Calculated properties

Within LDA, cubic HfCoNiIn in F-43m (remark: doubtful) is found to have a volume of 14.3 Å³ per atom.
Within B3PW91, tetragonal KInTe2 in I4/mcm is found to have a volume of 36.0 Å³ per atom. Experimentally, it has a volume of 33.78 Å³/atom (296 K, diffraction).
trigonal KGeO6I in P312 was studied in r2SCAN+rVV10, where its volume equals 14.4 Å³ per atom.
Within r²SCAN, triclinic Al3Ga5N4P4 in P1 is found to have a volume of 15.2 Å³ per atom.
Within PET-OMat-S (machine-learned potential), tetragonal Mg4Bi2N in I4/mmm is found to have a volume of 21.0 Å³ per atom.
Within HSE06, rhombohedral Ca6MoWO12 in R-3 is found to have a volume of 13.9 Å³ per atom.
Within PBEsol, MnRhCoZn in F-43m is found to have a volume of 12.1 Å³ per atom.
Within r2SCAN+D3(BJ), Ta2SnO6 in C2/c is found to have a volume of 12.8 Å³ per atom. Experiment gives Ta2SnO6 (Cc) a volume of 12.85 Å³/atom (diffraction).
orthorhombic K2PtTe2 in Immm was studied in HSE06, where its volume equals 33.0 Å³ per atom.
monoclinic Hf6P3SeS5 in Cm was studied in rev-vdW-DF2, where its volume equals 20.5 Å³ per atom.
Within PBEsol, tetragonal BaPbTa2O6 in P4/mmm is found to have a volume of 13.4 Å³ per atom.
Within r²SCAN, monoclinic SnGeSi5C3 in Cm is found to have a volume of 15.2 Å³ per atom.
Within r²SCAN, monoclinic Ta4W3Mo4 in C2/m is found to have a volume of 16.4 Å³ per atom.
trigonal TiTaC2 in P-3m1 was studied in r²SCAN, where its volume equals 10.7 Å³ per atom.
Within OFR2, monoclinic Ca2Sb2O2Se3 in C2/m is found to have a volume of 21.3 Å³ per atom.
Within PET-OMat-S (machine-learned potential), cubic TaAg in Pm-3m is found to have a volume of 17.9 Å³ per atom.